DFT results

3R-MoSSe (R3m), +1% uniaxial strain along [11-20] by SevenNet-l3i5+D3(BJ) (machine-learned potential) -> mean atomic volume 18.3 Å3/atom
Ag$_2$N$_2$Th (P$\bar{3}$, No. 147), P = 6 GPa by HSE06+D4 -> calculated smallest direct gap 1.521 eV
BiMnSe$_3$ (C2/m, No. 12), in the BiMnS$_3$ lattice by rev-vdW-DF2 -> maximum spin magnetic moment on a single atom 2.477 Bohr magnetons
ZnTlGaO4 (R3m), at 3 GPa by PBEsol -> relative volume change -1.806 %
eta2-AlCu, starting from the C2/m structure by PBEsol -> mean atomic volume 13.9 Å3/atom [experiment: volume 14.03 Å³/atom (diffraction)]
NbO$_4$V (Cmmm, No. 65), +2.25% axial strain in the [001] direction by MACE-MPA-0 (machine-learned potential) -> total energy per atom referenced to zero strain 4.512 meV/atom, uniaxial stress (tension positive) 5.529 GPa
AuGeLi$_2$ (F$\bar{4}$3m, No. 216) by PET-MAD-S 1.6 (machine-learned potential) -> bulk modulus K 69 GPa
FeNi$_3$S$_8$ (R$\bar{3}$, No. 148) by WC (remark: doubtful: it includes the strain energy of another functional's geometry) -> E$_{form}$ -0.45 eV atom⁻¹
Ga3Al3NP5 (Cm), +2% uniaxial strain along [010] by PBEsol (remark: doubtful: the gap is so narrow that the bands may be crossed or inverted) -> calculated band gap 0.06 eV
titanium dioxide (P4$_2$nm, No. 102) by PBE (remark: doubtful) -> CBM effective mass 1.11 m_0 [experiment: TiO2 (anatase, I41/amd): electron mass 1 m_e (approximate)]
O$_6$SrTi$_2$Zr (P4/mmm, No. 123), P = 8 GPa by PBE -> density of electronic states g(E) within roughly 0.2 eV on either side of the Fermi level 0.491 states/eV per atom
WSiC2 (P3m1) by PBEsol -> density of electronic states g(E) within roughly 0.2 eV on either side of the Fermi level 0.272 states/eV per atom, mean magnitude of the group velocity on the Fermi surface 4.545 10⁵ m/s